Computed values

r²SCAN gives La2Ni15Cu2 [R-3m] a volume of 12.8 Å³ per atom.

r²SCAN predicts that FrNa$_{2}$Be$_{6}$(BO$_{3}$)$_{5}$ [C2, #5] has a volume of 11.2 Å³ per atom.

r²SCAN gives Y$_{2}$PdZn [P4/mmm, #123] a volume of 22.0 Å³ per atom.

r²SCAN predicts that UPr2S5 [Pnma, No. 62] has a volume of 23.2 Å³ per atom.

r2SCAN+rVV10 predicts that NbO$_{2}$Br [Pnma, #62] has a volume of 17.3 Å³ per atom.

r²SCAN gives Sr$_{2}$CaWO$_{6}$ [C2/m, #12] a volume of 13.9 Å³ per atom. When Sr2CaWO6 (P21/c) is measured, the volume is 13.84 Å³/atom (293 K, diffraction).

r²SCAN gives La$_{5}$Cu$_{4}$As$_{4}$O$_{4}$Cl$_{2}$ [I4/mmm, #139] a volume of 18.6 Å³ per atom.

r2SCAN+U+rVV10 gives Na$_{2}$WCl$_{6}$ [P2$_{1}$/c, #14] a volume of 23.5 Å³ per atom.

r²SCAN predicts that Cu$_{2}$AgAu$_{3}$ [P4/mmm, #123] has a volume of 15.5 Å³ per atom.

r2SCAN+rVV10 predicts that Rb$_{2}$NaBiCl$_{6}$ [P2$_{1}$/c, #14] has a volume of 29.7 Å³ per atom.

r2SCAN+U gives LiWO$_{3}$ [C2/m, #12] a volume of 11.3 Å³ per atom.

r²SCAN gives La$_{2}$TcO$_{5}$ [I4/m, #87] a volume of 14.9 Å³ per atom.

r2SCAN+rVV10 gives CdGeI$_{4}$ [C2/m, #12] a volume of 35.7 Å³ per atom.

r2SCAN+rVV10 gives AgMnIn$_{2}$Te$_{4}$ [Fmm2, #42] a volume of 33.5 Å³ per atom.

r²SCAN predicts that Sc$_{5}$Rh$_{6}$Cu [Immm, #71] has a volume of 15.8 Å³ per atom.

r²SCAN gives Pd$_{9}$SnBi$_{2}$ [P4/mmm, #123] a volume of 16.9 Å³ per atom.